Pb3Ge2S3Se2 [R3m]; hybrid DFT (HSE06); cell volume per atom 25 Å3/atom
monoclinic ZrHfGe2O8 [Cm]; DFT-PBEsol; lowest optical phonon frequency at Γ (imaginary shown as negative) 88.93 1/cm; average ε_∞ 4.256; isotropically averaged refractive index n(λ → ∞) 2.063
orthorhombic VB [Pnma]; DFT (LDA); N(E) within ~0.2 eV of E_F 0.275 states/eV per atom
tetragonal NiLaAs [I4_1md]; hybrid DFT (HSE06); heat of formation -1.2 eV atom⁻¹
AlZr2Au3 [P4/mmm]; DFT-PBEsol; bulk elastic modulus 148 GPa
monoclinic SiO2 [P2_1/c], -0.8% equibiaxial strain in (001); DFT (r2SCAN); cell volume per atom 14 Å3/atom; vs lab value: unstrained SiO2 (P3221): volume 13.03 Å³/atom (diffraction)
trigonal Ag2ScYGe2 [P3m1]; DFT-PBEsol (remark: without LO-TO splitting); highest optical phonon frequency at Γ 230 1/cm
hexagonal close-packed Ti, uniaxial [1-100] strain of -1.6%; DFT-PBEsol; room-temperature resistivity 49 μΩ·cm; vs lab value: unstrained Ti (α, hcp, P63/mmc): resistivity 42 μΩ cm (293 K)
Cd2InBi [P4/mmm]; r2SCAN+D3(BJ)-ATM; cell volume per atom 26 Å3/atom
monoclinic Tl2CaBr4 [C2/m]; DFT-PBEsol; average ε_∞ 4.248; isotropically averaged refractive index n(λ → ∞) 2.061
rhombohedral Cd4ZnS2Se3 [R3m], +2% equibiaxial strain in (0001); r2SCAN+rVV10; computed bandgap 1.1 eV
Lu2CCl2 [R-3m], at 1.5 GPa; DFT (LDA); computed bandgap 0.7 eV